1. hexagonal FeGaIr in P-62m, (10-10) surface plane, 10.3 Å thin film: HSE06 hybrid DFT (remark: doubtful) work function 4.80 eV
2. orthorhombic silicon ditelluride (SiTe2) in Ibam: HSE06+D3 volume 36.5 Å³ per atom
3. cubic F6InNaRb2 in Fm-3m, Mn_Na center, sublattice concentration 1/4: WC (remark: doubtful: the moment doesn't fit the electron count, so bands are partly filled on this k-mesh) net spin moment of the cell 5.407 μB, largest spin moment on one atom 4.611 μB
4. monoclinic AgAu2CsSe2 in C2/m: LC-ωPBE calculated widest gap near the Fermi level 6.667 eV, calculated gap between filled and empty levels 6.667 eV
5. Bi3Te2S in P-3m1, Cd substituting for Bi (next to 3 Bi), 1 in 18: DFT-LDA calculated gap between filled and empty levels 0.000 eV
6. MgCd2SSe2 in P3m1, Bi substituting for Se (next to 3 Cd and 3 Mg), 1 in 18: HSE12 (remark: doubtful) calculated widest gap near the Fermi level 0.318 eV, calculated gap between filled and empty levels 0.318 eV, net spin moment of the cell 1 μB
7. orthorhombic titanium(II) telluride (TiTe) in Pnma: HISS+SOC calculated band gap 0.00 eV
8. tetragonal Fe2Ir9Ni in P4/mmm, Pd_Ni center, sublattice concentration 1/4: r2SCAN meta-GGA density of states within about 0.4 eV of the Fermi level 1.031 states/eV per atom, spin polarisation near the Fermi level 11.39 %, largest spin moment on one atom 3.291 μB
9. monoclinic AgS4SrTa in P2_1/m: HISS+SOC calculated band gap 3.32 eV
10. monoclinic Ga2SSe2 in Cm, (010) surface plane, 7.5 Å thin film: DFT-LDA ionization potential 5.96 eV
11. orthorhombic Ag3AuLa6 in Amm2: MACE-MPA-0 (machine-learned potential) energy of formation -0.32 eV per atom
12. orthorhombic Ag5Sn in Cmmm, (100) surface plane, 4.2 Å thin film: EV93 work function 3.48 eV
13. tetragonal Ge3O8Si in P-4: r2SCAN meta-GGA onset of strong absorption (10 per μm) 5.724 eV, reflectance at 589 nm 5.452 %, refractive index at 589 nm 1.609, extinction coefficient at 589 nm 0.000, refractive index at 193 nm 1.928, extinction coefficient at 193 nm 0.433
14. orthorhombic AgRh2Zn3 in Cmmm, (010) surface plane, 12.7 Å thin film: HSE06 hybrid DFT (remark: doubtful: it includes the strain energy of another functional's geometry) surface energy 1.69 J/m²
15. tetragonal Pb3S4SeSn2 in I4mm: BEEF-vdW calculated band gap 0.00 eV
16. trigonal AgCl6CsSn in P312, neutral v_Cl center, relative to the pure elements, supercell of 27 atoms: HSE06 hybrid DFT defect formation energy 2.00 eV
17. InAl2P2Sb in Cm: DFT (PBEsol) bulk modulus 68 GPa
18. monoclinic hafnium monosilicide (HfSi) in C2/c: r2SCAN meta-GGA density of states within about 0.4 eV of the Fermi level 0.286 states/eV per atom, shear modulus (Hill average) 102.7 GPa, Young's modulus (Hill average) 253.9 GPa, Poisson's ratio (Hill average) 0.237, longitudinal speed of sound in a polycrystal 5.409 km/s, transverse speed of sound in a polycrystal 3.177 km/s
19. tetragonal LuSn2Zn in P4/nmm, (100) surface plane, 4.3 Å thin film: r2SCAN meta-GGA work function 4.12 eV
20. hexagonal yttrium sesquioxide in P-3m1: OFR2 calculated band gap 4.21 eV [measured: Y2O3 (Ia-3): band gap 5.6 eV (approximate value)]
21. tetragonal AsNdORu in P4/nmm, (100) surface plane, 4.0 Å thin film: PBEsol+SOC (remark: doubtful: the cells may be in different spin or electronic states, so their differences needn't come from the stated change) density of states within about 0.2 eV of the Fermi level 1.527 states/eV per atom, largest orbital moment on one atom, in size 1.817 μB
22. monoclinic AgGaTe3Zn in Cm, (010) surface plane, 4.3 Å thin film: r2SCAN meta-GGA surface energy 0.23 J/m²
23. ferroelectric lithium metatantalate, Co_Li center, sublattice concentration 1/8: PBEsol+DMFT largest lasting moment of a d shell in the paramagnet 1.915 μB, largest instantaneous moment of a d shell 1.974 μB
24. tetragonal Ru4Ta5W in P4/mmm: PET-OMAD-S (machine-learned potential) (remark: doubtful: the cell is unstable against strain in DFT) elastic constant C44 90.84 GPa, Poisson's ratio (Hill average) 0.378
25. orthorhombic Al3AsGa2P4 in Imm2, neutral As_Al center (site 2 of 3), simulation box of 30 atoms: r2SCAN0 (remark: doubtful) calculated widest gap near the Fermi level 1.417 eV, calculated gap between filled and empty levels 1.417 eV
26. Cd4ZnO5 in R3m, (11-20) surface, 7.0 Å film: HISS calculated smallest direct gap 2.555 eV [measured: Cd0.8Zn0.2O (alloy, Fm-3m): optical gap 2.52 eV (film, Optical gap)]
27. rhombohedral InSb3SeTe5 in R3m, Ga_In center, sublattice concentration 1/4: r2SCAN+D3(BJ) lattice constant a 4.208 Å, lattice constant c 60.53 Å, mean distance from the doped site to its 3 nearest neighbours 2.522 Å, change in volume per atom -0.805 %
28. rhombohedral AgCs3K2Sb2 in R-3m, Cd_Ag center, sublattice concentration 1/4: DFT (PBEsol) (remark: doubtful) net spin moment of the cell 0.241 μB, largest spin moment on one atom 0.018 μB
29. eulytite-type bismuth orthogermanate: HSE06 hybrid DFT (remark: doubtful: it includes the strain energy of another functional's geometry) energy of formation -1.47 eV per atom
30. orthorhombic BaHf2O6Pb in Amm2, Cu_Pb center, sublattice concentration 1/4: DFT (PBEsol) net spin moment of the cell 1 μB, largest spin moment on one atom 0.555 μB
31. scheelite hafnium germanate, Ru_Hf center, dopant: Ru, 12.5%: DFT (PBEsol) (remark: doubtful: differences from other cells or methods may come from unequal k-meshes, smearings or other settings) largest spin moment on one atom 1.251 μB
32. Sb2Sc2Se3Te3, Pb_Sb center (3-fold site) in a sheet, dopant: Pb, 12.5%: r2SCAN meta-GGA (remark: doubtful) work function 5.12 eV